{"compound": "rhombohedral In2AlGaO6", "space_group": "R3, #146", "method": "SevenNet-0 (machine-learned potential)", "arithmetic mean of the Voigt and Reuss shear moduli [GPa]": 68.47, "VRH-averaged elastic modulus E [GPa]": 181.8, "maximum zone-centre vibrational frequency of the computational cell [1/cm]": 622.1, "mixing enthalpy with respect to R32 InAlO3 and R32 InGaO3 [meV/atom]": -2.058, "νH": 0.328, "polycrystalline P-wave velocity [km/s]": 6.553}
{"compound": "orthorhombic zirconium germanate (ZrGeO4)", "space_group": "Cmmm, #65", "method": "rigid-ion Morse (force field)", "arithmetic mean of the Voigt and Reuss shear moduli [GPa]": 135.3, "VRH-averaged elastic modulus E [GPa]": 348.6}
{"compound": "monoclinic ZrTiGe2Si2", "space_group": "C2, #5", "method": "PET-MAD-S 1.6 (machine-learned potential)", "arithmetic mean of the Voigt and Reuss shear moduli [GPa]": 76.48, "VRH-averaged elastic modulus E [GPa]": 186.4, "νH": 0.219, "polycrystalline P-wave velocity [km/s]": 6.055, "transverse acoustic velocity vT in polycrystalline form [km/s]": 3.632, "Debye temperature from elastic constants [K]": 472.2}
{"compound": "triclinic W4CrMoN6", "space_group": "P1, #1", "method": "PET-OMat-S (machine-learned potential)", "arithmetic mean of the Voigt and Reuss shear moduli [GPa]": 134.0, "VRH-averaged elastic modulus E [GPa]": 356.1, "maximum zone-centre vibrational frequency of the computational cell [1/cm]": 622.6, "mixing enthalpy with respect to Cm W2MoN3 and Cm W2CrN3 [meV/atom]": -2.776, "νH": 0.329, "polycrystalline P-wave velocity [km/s]": 6.277}
{"compound": "MgZrTiO5", "space_group": "Amm2", "method": "SevenNet-0 (machine-learned potential)", "arithmetic mean of the Voigt and Reuss shear moduli [GPa]": 54.57, "VRH-averaged elastic modulus E [GPa]": 145.4, "νH": 0.333}
{"compound": "monoclinic Y2CdZrO6", "space_group": "P2_1/c, #14", "method": "PBE", "arithmetic mean of the Voigt and Reuss shear moduli [GPa]": 46.18, "VRH-averaged elastic modulus E [GPa]": 119.9}
{"compound": "trigonal PdNiIn3", "space_group": "P3m1, #156", "method": "PET-OMat-S (machine-learned potential)", "arithmetic mean of the Voigt and Reuss shear moduli [GPa]": 38.36, "VRH-averaged elastic modulus E [GPa]": 100.6, "elastic constant C11 [GPa]": 127.9, "elastic constant C12 [GPa]": 66.51, "elastic constant C13 [GPa]": 60.16, "elastic constant C33 [GPa]": 174.3}
{"compound": "monoclinic bismuth bromide (BiBr3)", "space_group": "C2/m, #12", "method": "PET-MAD-S 1.6+D3(BJ) (machine-learned potential)", "arithmetic mean of the Voigt and Reuss shear moduli [GPa]": 6.57, "VRH-averaged elastic modulus E [GPa]": 16.66}
{"compound": "trigonal TaWSSe3", "space_group": "P3m1, #156", "method": "PBE+D3(BJ)", "arithmetic mean of the Voigt and Reuss shear moduli [GPa]": 35.80, "VRH-averaged elastic modulus E [GPa]": 88.84, "elastic constant C11 [GPa]": 185.1, "elastic constant C12 [GPa]": 51.48, "elastic constant C13 [GPa]": 10.75, "elastic constant C33 [GPa]": 70.19}
{"compound": "rhombohedral Hf5CN4", "space_group": "R-3m, #166", "method": "PET-OMAD-S (machine-learned potential)", "arithmetic mean of the Voigt and Reuss shear moduli [GPa]": 163.3, "VRH-averaged elastic modulus E [GPa]": 404.7, "elastic constant C11 [GPa]": 464.0, "elastic constant C12 [GPa]": 137.7, "elastic constant C13 [GPa]": 173.7, "elastic constant C33 [GPa]": 425.1}
{"compound": "monoclinic SnGe2N4", "space_group": "Cc, #9", "method": "MACE-MPA-0 (machine-learned potential)", "arithmetic mean of the Voigt and Reuss shear moduli [GPa]": 65.64, "VRH-averaged elastic modulus E [GPa]": 173.2, "νH": 0.320, "hardness (Vickers, empirical estimate) [GPa]": 9.912}
{"compound": "cubic Al4P3N", "space_group": "P-43m, #215", "method": "PET-OMat-S (machine-learned potential)", "arithmetic mean of the Voigt and Reuss shear moduli [GPa]": 54.50, "VRH-averaged elastic modulus E [GPa]": 138.1, "maximum zone-centre vibrational frequency of the computational cell [1/cm]": 493.2, "mixing enthalpy with respect to F-43m AlN and F-43m AlP [meV/atom]": 171.1, "νH": 0.267, "hardness (Vickers, empirical estimate) [GPa]": 8.229}
{"compound": "zinc-blende indium phosphide", "space_group": "F-43m, #216", "method": "PBE+D4", "arithmetic mean of the Voigt and Reuss shear moduli [GPa]": 31.27, "VRH-averaged elastic modulus E [GPa]": 80.93, "elastic constant C11 [GPa]": 91.88, "elastic constant C12 [GPa]": 52.37, "elastic constant C44 [GPa]": 42.53, "νH": 0.294, "measured": "shear modulus = 34 GPa, Young's modulus = 89 GPa, C11 = 101.1 GPa (298 K), C12 = 57.6 GPa (cubic ZnS structure), C44 = 46 GPa, Poisson's ratio = 0.292 (isotropic average of measured elastic constants)"}
{"compound": "rock-salt CdS", "space_group": "Fm-3m", "method": "PBEsol", "arithmetic mean of the Voigt and Reuss shear moduli [GPa]": 38.93, "VRH-averaged elastic modulus E [GPa]": 101.3, "elastic constant C11 [GPa]": 154.9, "elastic constant C12 [GPa]": 49.71, "elastic constant C44 [GPa]": 31.78, "νH": 0.301, "measured": "CdS (hexagonal, P63mc): shear modulus = 15 GPa (293 K, polycrystal average from single-crystal data), Young's modulus = 42 GPa (polycrystal, 293 K), Poisson's ratio = 0.38 (293 K, polycrystal average from single-crystal data)"}
{"compound": "SnGeSeTe", "space_group": "R3m", "method": "PBEsol", "arithmetic mean of the Voigt and Reuss shear moduli [GPa]": 30.20, "VRH-averaged elastic modulus E [GPa]": 74.04, "elastic constant C11 [GPa]": 97.21, "elastic constant C12 [GPa]": 22.24, "elastic constant C13 [GPa]": 29.95}
{"compound": "beta-mercury sulfide", "space_group": "F-43m, #216", "method": "PBEsol", "remark": "doubtful", "arithmetic mean of the Voigt and Reuss shear moduli [GPa]": 13.78, "VRH-averaged elastic modulus E [GPa]": 38.41, "elastic constant C11 [GPa]": 68.60, "elastic constant C12 [GPa]": 56.05, "elastic constant C44 [GPa]": 23.16, "νH": 0.394, "measured": "C11 = 81.3 GPa (cubic), C12 = 62.2 GPa (cubic), C44 = 26.4 GPa (β, 300 K)"}
{"compound": "Al3In2P3Sb2", "space_group": "Cm", "method": "PET-MAD-S 1.6 (machine-learned potential)", "arithmetic mean of the Voigt and Reuss shear moduli [GPa]": 31.29, "VRH-averaged elastic modulus E [GPa]": 80.09, "maximum zone-centre vibrational frequency of the computational cell [1/cm]": 406.9, "mixing enthalpy with respect to Cm In5P3Sb2 and Cm Al5P3Sb2 [meV/atom]": 21.49, "νH": 0.280, "hardness (Vickers, empirical estimate) [GPa]": 4.725}
{"compound": "trigonal Al8Te2Se3S3", "space_group": "P3m1, #156", "method": "PET-OMat-S+D3(BJ) (machine-learned potential)", "arithmetic mean of the Voigt and Reuss shear moduli [GPa]": 17.02, "VRH-averaged elastic modulus E [GPa]": 42.89, "elastic constant C11 [GPa]": 86.95, "elastic constant C12 [GPa]": 20.48, "elastic constant C13 [GPa]": 10.80, "elastic constant C33 [GPa]": 36.34}
{"compound": "monoclinic MgZnBr4", "space_group": "C2/m, #12", "method": "PBE+D3(BJ)", "arithmetic mean of the Voigt and Reuss shear moduli [GPa]": 11.18, "VRH-averaged elastic modulus E [GPa]": 28.57, "νH": 0.278}
{"compound": "trigonal ScInAlN3", "space_group": "P3m1, #156", "method": "PBEsol", "arithmetic mean of the Voigt and Reuss shear moduli [GPa]": 127.4, "VRH-averaged elastic modulus E [GPa]": 318.6, "elastic constant C11 [GPa]": 406.8, "elastic constant C12 [GPa]": 133.8, "elastic constant C13 [GPa]": 98.98}
{"compound": "cubic BaSrMgWO6", "space_group": "F-43m, #216", "method": "PBE", "arithmetic mean of the Voigt and Reuss shear moduli [GPa]": 76.67, "VRH-averaged elastic modulus E [GPa]": 191.3}
{"compound": "monoclinic HfPt2Se6", "space_group": "C2/m, #12", "method": "PBE+D3(BJ)", "arithmetic mean of the Voigt and Reuss shear moduli [GPa]": 24.67, "VRH-averaged elastic modulus E [GPa]": 61.77}
{"compound": "rhombohedral In5N2P3", "space_group": "R3m, #160", "method": "MACE-MPA-0 (machine-learned potential)", "arithmetic mean of the Voigt and Reuss shear moduli [GPa]": 30.30, "VRH-averaged elastic modulus E [GPa]": 80.40, "elastic constant C11 [GPa]": 121.8, "elastic constant C12 [GPa]": 51.43, "elastic constant C13 [GPa]": 50.52, "elastic constant C33 [GPa]": 150.6}
{"compound": "Na2Au3", "space_group": "Immm", "method": "PET-MAD-S 1.6 (machine-learned potential)", "arithmetic mean of the Voigt and Reuss shear moduli [GPa]": 17.08, "VRH-averaged elastic modulus E [GPa]": 45.56}